DFT results

| Crystal | Method | V/N [A^3/atom] | expt. |
|---|---|---|---|
| theta-copper dialuminide | r²SCAN+rVV10 | 14.3 | volume = 14.96 Å³/atom (diffraction) |